Simulation summary

Compound  Space group  Method  Result  expt.
rhombohedral EuTh$_2$As$_2$  R$\bar{3}$m, #166  r²SCAN  formation energy -1.12 eV/atom  -
cesium silver bismuth bromide double perovskite  -  rev-vdW-DF2  density 4.90 g/cm³; energy above competing phases -2 meV/atom  -
UVO5  P2221  r2SCAN+rVV10  density 6.70 g/cm³; energy above competing phases -18 meV/atom; cohesive energy 6.64 eV/atom  UVO5 (Pbcm): density = 6.71 g/cm³ (single crystal, X-ray diffraction)
monoclinic Na$_2$ThTeO$_6$  P2$_1$, #4  r²SCAN  formation energy -2.32 eV/atom  -
orthorhombic TeO$_2$ (tellurium dioxide)  Pnna, #52  r2SCAN+D4  calculated least direct gap 2.94 eV  TeO2 (alpha-TeO2 (paratellurite), P41212): smallest direct gap = 3.79 eV (powder, diffuse reflectance spectroscopy)
monoclinic Lu$_3$InSe$_6$  P2$_1$/m, #11  r2SCAN+rVV10  volume 24.3 Å³/atom  -
trigonal TlBe$_2$F$_5$  P321, #150  r2SCAN+rVV10  formation energy -3.14 eV/atom  -
trigonal Pd$_3$Sn$_7$Sb$_2$  P3m1, #156  GGA-PBE  density 7.65 g/cm³; energy above competing phases 27 meV/atom  -
Rb2Li14Pb3O14  Immm  r²SCAN  net magnetic moment 0.00 μB/atom  -
orthorhombic URuB  Pnma, #62  r²SCAN  volume 14.7 Å³/atom  -
Hf3N4  R-3m  GGA-PBE  formation energy -1.51 eV/atom  -
tetragonal WOCl$_3$ (tungsten oxytrichloride)  P4$_2$nm, #102  HSE  calculated least direct gap 1.31 eV  -
monoclinic KNi$_2$CoO$_6$  Cm, #8  r2SCAN+rVV10  formation energy -1.34 eV/atom  -
orthorhombic Cs$_2$HgSn  Cmcm, #63  HSE  calculated band gap 0.69 eV  -
1T-zirconium diselenide  P$\bar{3}$m1, #164  diffusion Monte Carlo on cohesion (with LDA's fixed nodes, against r2SCAN)  correction by diffusion Monte Carlo to the cohesive energy 0.13 eV per atom  -
hexagonal LuAuO$_2$  P6$_3$/mmc, #194  DD-r2SCANH with spin-orbit coupling  calculated band gap 3.72 eV  -